DFT results

| Formula | Space group | System | Theory | Remark | ω_max(Γ) [1/cm] | experiment |
|---|---|---|---|---|---|---|
| Ca2Y2AgAuSe2Te4 | Amm2, #38 | - | PBEsol | without LO-TO splitting | 177 | - |
| HfOHI | R-3m, #166 | - | MACE-MPA-0+D3(BJ) (machine-learned potential) | without LO-TO splitting | 1097 | - |
| Ti3Cu2 | I4/mmm, #139 | at 2 GPa | PBEsol | without LO-TO splitting | 306 | - |
| Cd3HgTe4 | P-4m2, #115 | - | PBEsol | without LO-TO splitting | 155 | - |
| SnGeSi4 | P3m1 | - | r²SCAN | without LO-TO splitting | 492 | - |
| VWSe2Te2 | P3m1, #156 | - | r2SCAN+rVV10 | without LO-TO splitting | 335 | - |
| Ge3Si7 | Imm2, #44 | +0.5% uniaxial strain along [010] | Tersoff (force field) | without LO-TO splitting | 522 | Ge3Si7 (alloy, Fd-3m): highest zone-centre phonon 499 cm⁻¹ (film, Raman) |
| Mg2PdO4 | Cmmm | - | WC | without LO-TO splitting | 596 | - |
| IrPt2Al2 | P-3m1 | at 10 GPa | r²SCAN | without LO-TO splitting | 389 | - |
| 1T-PtTe2 | - | +0.75% shear strain between [1-100] and [11-20] | r²SCAN | without LO-TO splitting | 169 | - |
| V7Cr | I4/mmm, #139 | - | PET-OMat-S (machine-learned potential) | without LO-TO splitting | 275 | - |
| HfNiCuIn | F-43m, #216 | -2% biaxial strain in the (001) plane | r²SCAN | without LO-TO splitting | 190 | - |
| HgMg4SSe4 | R3m | - | HSE12s | without LO-TO splitting | 372 | - |
| Ca6ZrSe8 | Fm-3m, #225 | -2.25% biaxial strain in the (001) plane | r²SCAN | without LO-TO splitting | 276 | - |
| L21 ScCo2Sn | - | at 10 GPa | PET-OMat-S (machine-learned potential) | without LO-TO splitting | 286 | - |
| AgAl3As2Te2 | P-4m2, #115 | - | LDA | without LO-TO splitting | 375 | - |
| Ru2RhNiAl4 | Pmm2, #25 | - | HSE06 | without LO-TO splitting | 412 | - |
| Ta2NbWRu2 | Cmmm, #65 | -3% uniaxial strain along [001] | r²SCAN | without LO-TO splitting | 244 | - |
| Sn2Pb3Si3 | Cmm2, #35 | +1% biaxial strain in the (001) plane, other dimensions held | PBEsol | without LO-TO splitting | 357 | - |
| K3AgTe | P6_3/m, #176 | - | r²SCAN | without LO-TO splitting | 216 | - |
| SrPH | R3m, #160 | - | PET-OMat-S (machine-learned potential) | without LO-TO splitting | 2126 | - |
| PdAg8 | I4/mmm, #139 | - | r²SCAN | without LO-TO splitting | 154 | - |
| MoSnS2Se2 | P-6m2 | - | LDA | doubtful: it relaxed to a cell whose proportions differ from the given one's by over 8%; without LO-TO splitting | 439 | - |
| CuIn | P6_3/mmc, #194 | +1.5% uniaxial strain along [1-100] | HSE06 | doubtful: the k-mesh, or the interpolation on it, may be too coarse; without LO-TO splitting | 224 | - |
| beta-cristobalite SiO2 | I-42d, #122 | +1.5% shear strain between [110] and [001] | N12 | without LO-TO splitting | 1191 | unstrained SiO2 (P42/mnm): highest zone-centre phonon 966.2 cm⁻¹ (Raman) |
| VCuGa2 | P4/mmm, #123 | - | HSE06 | without LO-TO splitting | 283 | - |
| MgCu2Se2 | P-3m1, #164 | - | SevenNet-0 (machine-learned potential) | without LO-TO splitting | 220 | - |
| MnFeAl2 | P4/mmm, #123 | +2% biaxial strain in the (100) plane, other dimensions held | r²SCAN | without LO-TO splitting | 350 | - |
| LaAuSe2 | C2/m, #12 | -3% biaxial strain in the (001) plane | r2SCAN+D3(BJ) | without LO-TO splitting | 234 | - |
| In2GaAsBi2 | I-4m2, #119 | - | PBEsol | without LO-TO splitting | 193 | - |
| ZrTa2VSi2 | Cm | - | PBEsol | without LO-TO splitting | 440 | - |
| MnNiPdO6 | P312, #149 | - | rVV10 | without LO-TO splitting | 568 | - |